## beta-PdBi2
linear response in r²SCAN results
λep: 1.25
expt.: PdBi2 (alpha, monoclinic centrosymmetric, C2/m): electron–phonon coupling constant 0.54 (single crystal, by McMillan's formula, heat capacity with McMillan analysis)

## YSc2Au6 [Immm]
DFT (r2SCAN) results
calculated density: 13.09 g cm⁻³
energy above the lowest-energy combination of other phases: 13 meV atom⁻¹
atomization energy per atom: 4.51 eV atom⁻¹
DOS at EF: 0.35 per eV per atom

## Lu2Sc4SiS5 [Cmcm]
DFT (r2SCAN) results
width of the hyperbolic energy window: 0.00 eV
chroma: 8
CIE L*: 64
colour coordinate a*: -3
b* color value (+ yellow, − blue): 7
lowest plasma energy ħω_p over all polarisations: 2.28 eV

## La2Sc2Sb3Te [No. 166]
DFT (r2SCAN) results
enthalpy of formation: -1.4 eV atom⁻¹

## CsRbHf6O13 [Cm]
DFT (r2SCAN) results
shear modulus: 51 GPa
Young modulus: 133 GPa

## MgHg2CdTe4 [No. 121]
strained cells' stresses (r²SCAN+rVV10) results
longitudinal elastic stiffness given to AMSET: 59 GPa

## Nd3Mg2Sb3O14 [R-3m]
DFT (r2SCAN) results
remark: 4f moments left out
magnetic moment: 0.0 μB/atom

## Li3Ba2AgTe4 [No. 26]
DFT (r2SCAN) results
average volume per atom: 30 Å³ per atom

## Cu4Zn3Ga [No. 229]
DFT (r2SCAN) results
average volume per atom: 13 Å³ per atom

## C14 Laves phase ScTc2
isotropic Eliashberg theory in PBEsol results
superconducting transition temperature from isotropic Eliashberg theory: 18.8 K
expt.: superconducting temperature 10.9 K

## NdZn4 [No. 63]
DFT (r2SCAN) results
calculated density: 7.27 g cm⁻³
energy above the lowest-energy combination of other phases: -8 meV atom⁻¹
DOS at EF: 0.44 per eV per atom

## AlSb3 [No. 156]
r²SCAN+rVV10 results
calculated density: 5.35 g cm⁻³
energy above the lowest-energy combination of other phases: 111 meV atom⁻¹
atomization energy per atom: 3.04 eV atom⁻¹